S2 Se1 Zn3 (I-4m2, #119), -0.5% biaxial strain in the (001) plane | PBEsol | softest optical mode frequency at q = 0 (negative if unstable) 70.46 cm^-1
CdCl2-type nickel(II) chloride (R-3m, #166), +2% biaxial strain in the (0001) plane, other dimensions held | rev-vdW-DF2 | softest optical mode frequency at q = 0 (negative if unstable) 163.6 cm^-1
TaWCo6 (Fm-3m) | MACE-MPA-0 (machine-learned potential) | softest optical mode frequency at q = 0 (negative if unstable) 73.35 cm^-1
ZrWS2 (Pmm2) | PET-MAD-S 1.6 (machine-learned potential) | softest optical mode frequency at q = 0 (negative if unstable) 95.95 cm^-1
Cd1 Se2 Zn1 (R3m, #160), +1% biaxial strain in the (0001) plane | PET-OMAD-S+D3(BJ) (machine-learned potential) | softest optical mode frequency at q = 0 (negative if unstable) 39.18 cm^-1
Br1 Cs2 I1 (Fm-3m, #225), +1.6% biaxial strain in the (001) plane, other dimensions held | PBE | softest optical mode frequency at q = 0 (negative if unstable) 39.21 cm^-1
LiNbO3-type magnesium metasilicate, -1.5% uniaxial strain along [0001] | PBE | softest optical mode frequency at q = 0 (negative if unstable) 266.4 cm^-1 | average high-frequency dielectric constant 3.354 | directionally averaged long-wavelength refractive index 1.831 | birefringence (n_e − n_o) 0.003 [experiment: unstrained MgSiO3 (Pbca): electronic permittivity = 2.69 (along b, 60 K, polarised infrared reflectance); unstrained MgSiO3 (clinoenstatite, P21/c): refractive index = 1.66 (at 589 nm); unstrained MgSiO3 (enstatite, Pbca): size of the birefringence = 0.009 (single crystal, at 589 nm, natural mineral, gamma minus alpha)]
Al1 In1 N4 Sc2 (C2/m, #12), +0.8% uniaxial strain along [100] | PBE | softest optical mode frequency at q = 0 (negative if unstable) 138.5 cm^-1
S1 Te2 Zn3 (P3m1, #156) | PBE | softest optical mode frequency at q = 0 (negative if unstable) 38.57 cm^-1
Ge1 Si1 Sn2 (P3m1, #156), +0.75% biaxial strain in the (0001) plane | PBE | softest optical mode frequency at q = 0 (negative if unstable) 38.34 cm^-1
Al3As2Sb (P3m1), +1% biaxial strain in the (0001) plane | SevenNet-0+D3(BJ) (machine-learned potential) | softest optical mode frequency at q = 0 (negative if unstable) 28.30 cm^-1
CaF2-type nickel disilicide, -2.25% uniaxial strain along [110] | GFN1-xTB (tight binding) | softest optical mode frequency at q = 0 (negative if unstable) 129.8 cm^-1
Mg3 P1 Sb1 (P3m1, #156), at 4 GPa | PBEsol | softest optical mode frequency at q = 0 (negative if unstable) 122.0 cm^-1
Br1 Cl2 K3 (P-3m1, #164), -2% biaxial strain in the (0001) plane | PBE | softest optical mode frequency at q = 0 (negative if unstable) 65.09 cm^-1
magnesia (P63/mmc, #194) | PBEsol | softest optical mode frequency at q = 0 (negative if unstable) -35.51 cm^-1 | average high-frequency dielectric constant 2.668 | directionally averaged long-wavelength refractive index 1.633 | birefringence (n_e − n_o) 0.043 [experiment: MgO (Fm-3m): refractive index = 1.74 (at 589 nm); MgO (rocksalt, Fm-3m): electronic permittivity = 2.94]
Ge1 Si1 (Pm, #6), -1% uniaxial strain along [001] | PBEsol | softest optical mode frequency at q = 0 (negative if unstable) 61.40 cm^-1
CSi3 (P3m1), -0.5% uniaxial strain along [0001] | PET-OMAD-S (machine-learned potential) | softest optical mode frequency at q = 0 (negative if unstable) 158.3 cm^-1
Cu3Au-type Pt3Sn | r2SCAN | softest optical mode frequency at q = 0 (negative if unstable) 86.98 cm^-1
PtCuIr (F-43m) | PET-OMat-S (machine-learned potential) | softest optical mode frequency at q = 0 (negative if unstable) 102.6 cm^-1
Ag1 Co10 Ni1 (P3m1, #156) | EAM (force field) | softest optical mode frequency at q = 0 (negative if unstable) 32.11 cm^-1
Br4 C1 Hg4 (I4/mmm, #139) | PET-OMat-S (machine-learned potential) | softest optical mode frequency at q = 0 (negative if unstable) -205.2 cm^-1
fluorite-type magnesium fluoride | PBE | softest optical mode frequency at q = 0 (negative if unstable) 234.4 cm^-1 | average high-frequency dielectric constant 2.097 [experiment: MgF2 (rutile, P42/mnm): electronic permittivity = 1.91]
C2 Mo1 Si1 (P3m1, #156) | PET-MAD-S 1.6 (machine-learned potential) | softest optical mode frequency at q = 0 (negative if unstable) 79.62 cm^-1
C1 Na2 Se1 Zn2 (P4mm, #99) | PET-OMat-S (machine-learned potential) | softest optical mode frequency at q = 0 (negative if unstable) 47.59 cm^-1
lithium gallium sulfide (P3m1, #156) | MACE-MPA-0 (machine-learned potential) | softest optical mode frequency at q = 0 (negative if unstable) 82.17 cm^-1
niobium phosphide (I41md, #109) | MACE-MPA-0 (machine-learned potential) | softest optical mode frequency at q = 0 (negative if unstable) 138.7 cm^-1
Ge1 O4 Si1 (Cmmm, #65), +2% uniaxial strain along [010] | rigid-ion Morse (force field) | softest optical mode frequency at q = 0 (negative if unstable) 180.3 cm^-1
cadmium(II) iodide, sheet | PBE | softest optical mode frequency at q = 0 (negative if unstable) 51.64 cm^-1
Mo2 Ni1 Pt1 (Pmmm, #47) | PET-OMat-S (machine-learned potential) | softest optical mode frequency at q = 0 (negative if unstable) 110.5 cm^-1
alpha-silicon nitride (P31c, #159) | SevenNet-l3i5 (machine-learned potential) | softest optical mode frequency at q = 0 (negative if unstable) 186.2 cm^-1
zirconium mononitride (P63/mmc, #194), -0.8% biaxial strain in the (0001) plane | r2SCAN | softest optical mode frequency at q = 0 (negative if unstable) 178.6 cm^-1
FeSe, sheet, +2% uniaxial strain along a shortest lattice vector | PBE (remark: doubtful) | softest optical mode frequency at q = 0 (negative if unstable) 142.1 cm^-1